{"formula": "NiGe64", "sg": "R-3m", "xc": "r2SCAN", "net moment [μB per atom]": 0.00}
{"formula": "Ca3ScCrO6", "sg": "R-3c", "xc": "r2SCAN", "volume [Å³ per atom]": 11.9}
{"formula": "NdMg5Ni", "sg": "Cmcm", "case": "(001) surface, ISPIN = 1", "xc": "r2SCAN", "work function [eV]": 3.41}
{"formula": "YSb3O9", "sg": "P21/m", "xc": "r2SCAN", "net moment [μB per atom]": 0.00}
{"formula": "ScTi", "sg": "Pbcm", "xc": "r2SCAN+rVV10", "net moment [μB per atom]": 0.00}
{"formula": "BiSc8S4", "sg": "I4/m", "case": "(210) surface", "xc": "r2SCAN+rVV10", "surface energy [J/m²]": 1.15}
{"formula": "Sn5Te7", "sg": "C2/m", "xc": "r2SCAN+rVV10", "energy of formation [eV per atom]": -0.20}
{"formula": "Cs2AgTaS4", "sg": "Fddd", "xc": "HSE06", "theoretical least direct gap [eV]": 3.64}
{"formula": "Cd16Be7SnO24", "sg": "Pm", "case": "no spin", "xc": "r2SCANh", "energy of formation [eV per atom]": -1.65}
{"formula": "Li2PbGeS4", "sg": "I-42m", "case": "(101) surface", "xc": "r2SCAN+rVV10", "semilocal electron affinity [eV]": 2.93, "semilocal ionisation energy [eV]": 5.53}
{"formula": "In7GeIrO8", "sg": "F-43m", "xc": "r2SCAN", "theoretical band gap [eV]": 0.81}
{"formula": "HoBiSe3", "sg": "Pnma", "xc": "r2SCAN+rVV10", "density [g/cm³]": 7.10, "energy above competing phases [meV/atom]": 26}
{"formula": "CrIrSb4C6O6F26", "sg": "P1", "xc": "r2SCAN+rVV10", "volume [Å³ per atom]": 14.9}
{"formula": "Sr2Pd3As3", "sg": "Cmcm", "xc": "r2SCAN", "energy of formation [eV per atom]": -0.76}
{"formula": "GaZr3N2", "sg": "P63/mmc", "xc": "r2SCAN", "density [g/cm³]": 6.99, "energy above competing phases [meV/atom]": 65, "cohesive energy [eV/atom]": 6.39, "states at Fermi level [per eV per atom]": 0.46}
{"formula": "Nb2OF8", "sg": "C2/m", "xc": "r2SCAN", "net moment [μB per atom]": 0.00}
{"formula": "MgHgZn2S4", "sg": "I-42m", "case": "(110) surface", "xc": "r2SCAN+rVV10", "surface energy [J/m²]": 0.62}
{"formula": "pyrite-type PbO2", "xc": "vdW-DF-cx", "net moment [μB per atom]": 0.00}
{"formula": "Y27CN26", "sg": "Fm-3m", "xc": "r2SCANh", "energy of formation [eV per atom]": -1.88}
{"formula": "L12 TiAl3", "sg": "Pm-3m", "case": "(111) surface", "xc": "r2SCAN", "adsorption energy of F by r2SCAN [eV]": -1.192}
{"formula": "Ti6O", "sg": "P-31c", "xc": "r2SCAN", "net moment [μB per atom]": 0.00}
{"formula": "NaV3O7", "sg": "Pnma", "xc": "r2SCAN", "density [g/cm³]": 3.49, "energy above competing phases [meV/atom]": 38, "cohesive energy [eV/atom]": 5.73}
{"formula": "ZnInGaO4", "sg": "R3m", "xc": "HSE06", "theoretical least direct gap [eV]": 3.05, "theoretical band gap with spin-orbit coupling [eV]": 3.04, "observed": "ZnInGaO4 (R-3m): band gap = 3.27 eV (powder, optical gap); ZnInGaO4 (phase not stated): band gap = 3.4 eV"}
{"formula": "Zr3ZnN", "sg": "Cmcm", "case": "(010) surface", "xc": "r2SCAN", "surface energy [J/m²]": 1.76}